{"formula": "CTe2", "sg": "Pbcn", "xc": "HSE06+D3", "D_calc [g/cm^3]": 3.829, "mean nearest-neighbour distance [Å]": 1.896, "cell parameter a [Å]": 6.622, "b [Å]": 8.580, "c-axis length [Å]": 8.158, "average distance from the Te site to its first coordination shell [Å]": 1.896}
{"formula": "Sr2SnO4", "sg": "P2_1/c", "case": "+0.8% [010] uniaxial strain", "xc": "HSE06", "calculated lowest direct bandgap [eV]": 4.082, "measured": "unstrained Sr2SnO4 (Cmce): optical gap 4.6 eV (roughly, at an unstated temperature, by optical absorption)"}
{"formula": "VW", "sg": "R-3m", "xc": "MACE-MPA-0 (machine-learned potential)", "mean atomic volume [Å³/atom]": 15}
{"formula": "Sm2CN2O2", "sg": "P-3m1", "xc": "PBEsol", "mean atomic volume [Å³/atom]": 15}
{"formula": "Sc4In3Se", "sg": "Cmmm", "xc": "PBEsol", "ΔEf [eV atom⁻¹]": -0.6}
{"formula": "RaAgSF", "sg": "P4/nmm", "case": "+3% uniaxial strain along [001]", "xc": "r²SCAN", "calculated lowest direct bandgap [eV]": 1.631}
{"formula": "Au2GaAsSe4", "sg": "I-4", "xc": "PBEsol", "median of the optical transition energies [eV]": 1.856}
{"formula": "MoCr2Ge", "sg": "Ama2", "case": "at 9 GPa", "xc": "revTPSS", "average DOS within approximately ±0.2 eV of the Fermi level [states/eV per atom]": 0.674}